DFT results

| Formula | Space group | System | Functional | Result | expt. |
|---|---|---|---|---|---|
| ordered PbSn0.5Ge0.5Te2 | P1 | - | DFT-HSE06 | heat of formation -0.30 eV atom⁻¹ | - |
| Ge1 O4 Zr1 | I41/amd | temperature: 300 | DFT-r2SCAN | r2SCAN Boltzmann-transport lattice thermal conductivity κ_l along the best-conducting direction at 300 K 15.57 W/m·K; Tr(κ_L)/3 of the isotopically pure material at 300 K (BTE, r2SCAN functional) 14.07 W/m·K; four-phonon scattering fraction for heat-carrying modes at 300 K from the Boltzmann transport equation with r2SCAN 5.1 %; κ-weighted median phonon MFP (r2SCAN, BTE, 300 K) 35.7 nm; lattice thermal conductivity κ_a at 300 K from r2SCAN BTE calculations 12.99 W/m·K; phonon thermal conductivity along b at 300 K from r²SCAN Boltzmann transport calculations 12.99 W/m·K | - |
| P2 Sn1 Zn1 | P-4m2 | temperature: 300, grain: 20 | Boltzmann equation in r2SCAN | κ_l,avg (300 K, phonon BTE, r2SCAN) 48.24 W/m·K; lowest principal lattice thermal conductivity at 300 K from the phonon Boltzmann equation with r2SCAN force constants 44.86 W/m·K; lattice thermal conductivity anisotropy ratio κ_max/κ_min at 300 K (BTE, r2SCAN) 1.11; mean relative phonon linewidth at 300 K (BTE, r2SCAN) 0.36 %; off-diagonal fraction κ_OD/κ_L at 300 K (BTE, r2SCAN) 0.09 %; mean phonon thermal conductivity κ_ph at 300 K and 20 nm grain size calculated with the r2SCAN functional 5.3 W/m·K | P2 Sn1 Zn1 (I-42d): thermal conductivity = 4.2 W/(m K) (polycrystal, 300 K, flash thermal diffusivity) |
| Hf2Si3 | Pmmn | (012) surface | r2SCAN+rVV10 | surface energy per unit area 1.97 J/m2 | - |
| Ac1 La2 Po3 | P-3m1 | - | DFT-r2SCAN | heat of formation -1.47 eV atom⁻¹ | - |
| F12 Li2 Mg2 V3 | C2/m | temperature: 300 | Boltzmann equation in PET-OMat, on a structure that the potential relaxed and DFT didn't | average κ_L at 300 K (MLIP, BTE) 7.50 W/m·K; direction-averaged LTC in the isotopically pure limit at 300 K (MLP-based phonon BTE) 7.52 W/m·K; phonon ⟨Γ/ω⟩ at 300 K (MLIP, BTE) 2.33 %; ratio of coherences' conductivity κ_C to total lattice thermal conductivity at 300 K (Boltzmann equation, machine-learned force field) 8.60 %; fraction of the scattering of heat-carrying phonons arising from four-phonon (4ph) processes at 300 K in a Boltzmann transport calculation with a machine learning interatomic potential (MLIP) 11.6 %; phonon mean free path at which the normalized cumulative κ_L reaches 0.5 (BTE with an MLFF, T = 300 K) 15.6 nm | - |
| KMoOCl5 | C2/m | (001) surface | r2SCAN+rVV10 | E_vac − E_VBM 7.44 eV | - |
| Mg2 O8 W3 | P213 | - | DFT-HSE06 | calculated energy band gap 2.39 eV | - |
| Lu2 O7 Si2 | C2/m | - | DFT-r2SCAN | heat of formation -3.48 eV atom⁻¹ | - |
| Ga4 Ge3 O12 | C2/m | temperature: 300 | DFT-r2SCAN | c-axis lattice thermal conductivity at 300 K from the Boltzmann transport equation with r2SCAN 11.22 W/m·K | - |
| B2 Cr1 Fe1 O6 | R-3 | - | r2SCAN+U | max. atomic moment 4.06 Bohr magnetons; saturation magnetisation μ_0M_s 0.26 T; ferromagnetic stabilization energy relative to the lowest competing magnetic order -58 meV per magnetic atom | - |
| Ag1 Au1 Cd1 Ge1 Te4 | I-4 | - | DFT-r2SCAN | calculated energy band gap 0.00 eV | - |
| Na1 Sc2 Se3 | P-3m1 | - | DFT-r2SCAN | calculated energy band gap 0.00 eV | - |
| K1 Na8 O3 S9 V3 | P21 | temperature: 300 | Boltzmann equation in r2SCAN | mean relative phonon linewidth at 300 K (BTE, r2SCAN) 8.04 % | - |
| Cl2 F1 W1 | Cmcm | - | r2SCAN+U+rVV10 | mean atomic volume 22.6 A^3/atom | - |
| cuprite Cu2O | - | - | DFT-r2SCAN | net magnetic moment μ 0.00 Bohr magnetons per atom | - |